Simulation summary

According to r2SCAN, Rh2Au3Zn4(10-10) (P-3m1) (7.4 Å film) has a surface energy γ of 1.51 J/m2.
At the r2SCAN-L level, fluorite protactinium(IV) oxide(110) (9.5 Å film) (remark: doubtful: it includes the strain energy of another functional's geometry) shows a surface energy γ of 1.49 J/m2.
According to HISS, TiTa2W2Mo4(100) (C2/m) (19.2 Å film) (remark: doubtful: it includes the strain energy of another functional's geometry) has a surface energy γ of 3.56 J/m2.
At the HSE06 level, a neutral Xe interstitial in K2CdPbO4 (P2/m) (32-atom cell, from the pure elements) (remark: doubtful: it includes the strain energy of another functional's geometry) shows a formation energy of 5.59 eV.
At the AM05 level, Si replacing C (SiC) in Sc4CSn2 (I4/mmm) (1 in 5) (remark: doubtful: it includes the strain energy of another functional's geometry) shows an energy of substitution of 2.16 eV.
According to r2SCAN, Ga replacing Zn (GaZn) in BaLaZn2Si2 (P-3m1) (1 in 8) has a D(E) averaged from about 0.4 eV below to about 0.4 eV above EF of 0.457 states/eV per atom.
At the PBEsol level, Nb substituting for Ta in TaWCo9Cu (R3m) (1 in 4) shows a D(E) averaged from about 0.4 eV below to about 0.4 eV above EF of 1.076 states/eV per atom, a spin polarization near the Fermi level of -44.13 %, a net magnetic moment of the simulation cell (spin only) of 32.86 Bohr magnetons and a maximum site-projected spin moment of 1.297 Bohr magnetons.
At the PBEsol level, rutile-type iridium(IV) oxide(100) (9.0 Å film) shows a WF of 6.36 eV.
According to r2SCAN, Sr5Nb3VO15 (P3m1) (remark: doubtful) has a hole effective mass (harmonic mean over directions) of 1.412 m0.
At the PBEsol level, Te replacing Sb (TeSb) (site 2 of 2) in Ga2Al2As3Sb (Cm) (1 in 6) shows a theoretical energy of the lowest unoccupied state relative to the highest occupied state of 0.000 eV.
According to HSE06, TaFe2Pb3O9 (P-3m1) has a D(E) averaged from about 0.4 eV below to about 0.4 eV above EF of 0.094 states/eV per atom, a spin polarization near the Fermi level of 99.37 % and a maximum site-projected spin moment of 3.960 Bohr magnetons.
According to LDA, Sb2SeTe2 (C2/m) (remark: doubtful: the gap is so narrow that the bands may be crossed or inverted) has a theoretical band gap Eg of 0.07 eV. Experimentally, Sb2SeTe2 (R-3m) has a band gap of 0.34 eV (296 K, optical transmission).